First-principles data

crystal, space group, case, method, remark, result, measured
WSi3O8, C2, -, HSE06@PBE, -, calculated smallest direct gap 2.819 eV, -
In2AsSb, P-4m2, -, DFT-PBEsol, -, lowest optical phonon at the zone centre (negative if imaginary) 40.67 cm⁻¹, -
NaLiCo2O4, Pmm2, -1.6% uniaxial strain along [001], DFT-PBEsol, -, lattice constant a 2.847 Å; lattice constant b 3.900 Å; lattice constant c 6.731 Å; density 4.707 g/cm³; mean distance to the nearest neighbour 1.930 Å; shortest distance from Na to its first shell of neighbours 2.136 Å, -
FeCoB2, Cc, -, DFT-r2SCAN, doubtful: it includes the strain energy of another functional's geometry, energy relative to the P21/m order 9.918 meV/atom, -
NbMoN2, P-6, -1.5% strain applied along the [11-20] axis, DFT-PBEsol, -, "density of states within about 0.4 eV of the Fermi level 0.523 states/eV per atom; energy relative to the unstrained cell 1.978 meV/atom; uniaxial stress, positive in tension -3.629 GPa", -
modified-fluorite ruthenium dioxide, -, -, DFT-PBEsol, -, density 7.901 g/cm³; mean distance to the nearest neighbour 1.973 Å; lattice constant a 4.818 Å; shortest distance from Ru to another atom 1.973 Å, "a = 4.859 Å (time-of-flight neutron powder diffraction); RuO2 (tetragonal, P42/mnm): density 6.97 g/cm³ (relative density)"
Cr4SeTe3, P4mm, -, rev-vdW-DF2, not the ground state; doubtful: it includes the strain energy of another functional's geometry, formation energy -0.02 eV/atom, -
ferrite (iron), -, pressurized to 4 GPa, PET-OMat-S (machine-learned potential), -, volume 11.0 Å³/atom, "Fe (Im-3m) at ambient pressure: volume 11.70 Å³/atom (8 K, diffraction)"
KNaMgF4, I4mm, -, SevenNet-l3i5 (machine-learned potential), without LO-TO splitting, highest zone-center phonon 494 cm-1, -
Sr2RuNbO6, I4/m, -1% strain applied along the [110] axis, DFT-PBEsol, -, magnetic moment 0.10 μB/atom, -
Sc3In2GaN6, C2/m, -, DFT (LDA), -, hole mass (harmonic mean over directions) 0.593 m_e, -
Al4PN3, P-43m, -, DFT-PBEsol, -, volume 12.6 Å³/atom, -
Al3N2P, Amm2, -, r2SCAN+rVV10, doubtful, hole mass (harmonic mean over directions) 0.483 m_e, -
SrEu3O4, Pm-3m, -, DFT-PBEsol, -, magnetic moment 2.61 μB/atom, -
zircon-type thorium germanate, -, -2% strain applied along the [100] axis, DFT-r2SCAN, -, lowest optical phonon at the zone centre (negative if imaginary) 93.32 cm⁻¹; mean electronic relative permittivity 3.733; long-wavelength refractive index (mean over directions) 1.932, "unstrained ThGeO4 (I41/amd): refractive index 1.954 (at 589 nm, along c, polarizing microscope)"
cadmium chloride, P-3m1, -, PBE+D3(BJ), -, formation energy -1.21 eV/atom, "CdCl2 (C19, R-3m): formation enthalpy -391.5 kJ/mol (298.15 K)"
CrNbS4, P-6m2, pressurized to 8 GPa, DFT (LDA), doubtful, lowest optical phonon at the zone centre (negative if imaginary) 50.85 cm⁻¹, -
ZrTi3Si3Ge, Pm, -4.5% biaxial strain in the (001) plane, DFT-r2SCAN, -, calculated band gap 0.00 eV, -
LiBiHf2O6, P4/mmm, -, DFT-PBE, -, electron effective mass 0.45 m_e, -
Fe3In2, R-3m, "+1% biaxial strain in (0001), no Poisson relaxation", DFT-PBEsol, -, mean distance to the nearest neighbour 2.538 Å; shortest distance from Fe to its first shell of neighbours 2.434 Å; longest distance from Fe to its first shell of neighbours 2.798 Å, -
Mo4SSeTe6, Pm, -, rev-vdW-DF2, -, calculated band gap 0.61 eV, -
TiNbN2, P2/m, +0.8% biaxial strain in the (001) plane, DFT-PBEsol, -, density of states within about 0.4 eV of the Fermi level 0.421 states/eV per atom, -
Co3Ni4Cu, P4mm, "uniaxial strain ∥ [100]: +2%, transverse dimensions constant", DFT-PBE, -, mean distance to the nearest neighbour 2.476 Å; shortest distance from Co to its first shell of neighbours 2.442 Å; longest distance from Co to its first shell of neighbours 2.588 Å, -
CuNiMn4O8, F-43m, -, DFT-PBEsol, -, density of states within about 0.4 eV of the Fermi level 0.559 states/eV per atom; spin polarisation near the Fermi level -8.03 %; largest spin moment on one atom 2.602 μB, -
sodium hexafluoroarsenate, Fm-3m, -, DFT (LDA), -, calculated band gap 5.22 eV, -
Fe3Pb, Fm-3m, -, MACE-MPA-0 (machine-learned potential), -, volume 14.7 Å³/atom, -
Sr2RuO2S2, I4/mmm, -, DFT-PBE, -, density of states within about 0.2 eV of the Fermi level 0.470 states/eV per atom; spin polarisation near the Fermi level -43.54 %; largest spin moment on one atom 1.249 μB, -
CdCr2Te4, Fd-3m, -, DFT-PBEsol, -, volume 27.0 Å³/atom, -
CoPd, P-6m2, -, DFT-PBE, -, volume 13.4 Å³/atom, -
lead(II) oxide, -, ultrathin sheet, DFT-PBEsol, -, ionization potential 4.67 eV, -
Mn3RhN, Pm-3m, -, DFT-PBE, doubtful: it includes the strain energy of another functional's geometry, formation energy -0.12 eV/atom, -
gallium phosphide, -, +2% strain applied along the [110] axis, DFT-PBEsol, -, "hole mass (harmonic mean over directions) 0.206 m_e; energy relative to the unstrained cell 3.301 meV/atom; uniaxial stress, positive in tension 2.636 GPa", unstrained GaP (F-43m): hole mass 0.67 m_e (300 K)